First-principles data

1. hexagonal diamond Si: PBE volume 20.4 A^3/atom [observed: Si (Fd-3m): volume = 20.02 Å³/atom (diffraction)]
2. O₆SnSr₂Ti (P4mm): MACE-MPA-0 (machine-learned potential) volume 13.1 A^3/atom